First-principles data

ilmenite-type MgGeO3 [R-3] by PBE+D3(BJ) => VRH shear modulus G 94.67 GPa, Young's modulus E in the Hill approximation 237.8 GPa, C11 335.4 GPa, C12 125.4 GPa, C13 72.33 GPa
WMoO6 [Pmma], +2% biaxial strain in the (100) plane, other dimensions held by PBE => mean nearest-neighbour (NN) spacing 1.830 Å, shortest O–X distance (X in the first shell) 1.711 Å, longest O bond length in the first coordination shell 1.947 Å
GaIn2LaO6 [R3, rhombohedral] by PBE (remark: without LO-TO splitting) => highest-frequency Γ mode without LO–TO splitting 590 cm⁻¹
TiW [Cmmm, orthorhombic], -0.8% biaxial strain in the (010) plane by PBE => lowest q = 0 optical phonon frequency ν_opt (minus sign if imaginary) 147.2 cm⁻¹
Al2GaLuS6 [R3, rhombohedral] by HSE06@PBE => calculated VBM–CBM gap 2.63 eV
rock-salt PbSe by PBE => volume 30.1 Å³/atom; vs measured: volume = 28.67 Å³/atom (298 K, diffraction)
Br3CdRb [P63mc, hexagonal] by rSCAN => calculated VBM–CBM gap 3.20 eV
Al10CuTa [R-3, rhombohedral] by EAM (force field) (remark: without LO-TO splitting) => highest-frequency Γ mode without LO–TO splitting 294 cm⁻¹
Cl2Co, free-standing 2D crystal, +0.75% uniaxial strain along a shortest lattice vector by SevenNet-0 (machine-learned potential) => lowest q = 0 optical phonon frequency ν_opt (minus sign if imaginary) 138.8 cm⁻¹
S2Te2WZr [P-6m2, hexagonal] by rVV10 (remark: without LO-TO splitting) => highest-frequency Γ mode without LO–TO splitting 383 cm⁻¹
C4Si3V [P3m1, trigonal] by PET-OMAD-S (machine-learned potential) => ΔE_f -0.13 eV atom⁻¹
Ba2O6SnTi [P4/mmm, tetragonal], +1% biaxial strain in the (110) plane by PBE => a-axis lattice constant 4.128 Å, cell parameter along the c axis 8.279 Å, crystallographic density D_x 6.323 g/cm^3, mean nearest-neighbour (NN) spacing 2.203 Å, shortest O–X distance (X in the first shell) 1.986 Å, longest O bond length in the first coordination shell 2.154 Å
10H-ZnS [P63mc] by HSE06@PBE => calculated lowest direct bandgap 3.336 eV; vs measured: ZnS (zincblende, F-43m): band gap = 3.85 eV (19 K, measured value quoted from literature)
fcc Co by PBEsol => C44 169.0 GPa, largest single-site spin moment (m_max) 1.732 μB, VRH Poisson's ratio 0.286, speed of sound (longitudinal, polycrystalline) 6.564 km s⁻¹, polycrystalline transverse sound velocity 3.592 km s⁻¹, Debye temperature (elastic) 546.1 K; vs measured: C44 = 92 GPa (298 K), Poisson's ratio = 0.337 (β (fcc), 298 K), Debye temperature = 410 K (cubic); Co (P63/mmc): transverse speed of sound = 3000 m/s, or 3 km/s; Co (cubic close-packed (fcc), nanocrystalline, Fm-3m): ordered moment = 1.8 μB (film, 21.6 nm, for Co, 300 K, SQUID magnetometry); Co (hcp, P63/mmc): longitudinal speed of sound = 5798 m/s (polycrystal)
K2NbO6Sb [Fm-3m, cubic] by PBE => crystallographic density D_x 4.971 g/cm^3, mean nearest-neighbour (NN) spacing 2.172 Å, a-axis lattice constant 8.039 Å, Sb-site bond length averaged over the 6 nearest neighbours 2.018 Å
Al2BiLaO6 [P-3m1, trigonal] by revPBE => direction-averaged hole mass m_h (harmonic mean) 1.905 m_0
Co2FePt [Pmm2, orthorhombic] by PBE => net magnetic moment μ 1.57 μB per atom
Ba3ZrTi2O9 [P4/mmm] by PBEsol => volume 13.3 Å³/atom
ordered Cd0.5Hg0.5Te [P-4m2, tetragonal] by PW91 (remark: without LO-TO splitting) => highest-frequency Γ mode without LO–TO splitting 135 cm⁻¹
Al10CoMo [R-3, rhombohedral], -1% uniaxial strain along [1-100] by LDA => electronic DOS in a window of about ±0.4 eV centered on the Fermi energy 0.456 states/eV per atom, energy relative to the unstrained structure 0.446 meV per atom, σ (uniaxial, tension positive) -1.064 GPa
FeB-type SiTi, +1.5% uniaxial strain along [100] by LDA => electronic DOS in a window of about ±0.2 eV centered on the Fermi energy 0.312 states/eV per atom
ordered Sr0.5Ba0.5HfO3 [P4/mmm, tetragonal], -1% uniaxial strain along [110] by PET-OMAD-S (machine-learned potential) => energy relative to the unstrained structure 1.028 meV per atom, σ (uniaxial, tension positive) -2.364 GPa
hexagonal BN, -4.5% biaxial strain in the (0001) plane by r2SCAN+rVV10 => energy relative to the unstrained structure 143.5 meV per atom, mean in-plane stress σ_∥ (positive = tensile) -64.10 GPa
GaLiO2 [P4/mmm, tetragonal], +1.6% uniaxial strain along [001], other dimensions held by SevenNet-l3i5+D3(BJ) (machine-learned potential) => lowest q = 0 optical phonon frequency ν_opt (minus sign if imaginary) 115.3 cm⁻¹
B2 W0.5Mo0.5 by PBEsol (remark: doubtful) => energy relative to the Cmmm phase -12.97 meV per atom
O6SnSr2Ti [P4/mmm, tetragonal] by HSE06 => calculated lowest direct bandgap 3.799 eV
WVS4, sheet, +1.6% biaxial strain in its plane by PBE+SOC => electron work function 5.89 eV
Fe3Ni3Pt2 [P4mm, tetragonal] by rev-vdW-DF2 => electronic DOS in a window of about ±0.2 eV centered on the Fermi energy 0.909 states/eV per atom, spin polarisation in the vicinity of the Fermi level -45.98 %, largest single-site spin moment (m_max) 2.850 μB
As2In3Sb [I-4m2, tetragonal] by AM05 => calculated VBM–CBM gap 0.00 eV
Ca3NSb [Pm-3m, cubic], +2% uniaxial strain along [110], other dimensions held by PBEsol => mean nearest-neighbour (NN) spacing 2.610 Å, shortest N–X distance (X in the first shell) 2.401 Å, longest N bond length in the first coordination shell 2.425 Å
Br6GeK2 [P4/mnc, tetragonal], on the lattice of K2SnBr6 by PBE (remark: doubtful) => direction-averaged hole mass m_h (harmonic mean) 1.557 m_0
GeN4Si2 [R3m, rhombohedral], at 16 GPa by TPSS => electron effective mass 0.36 m_0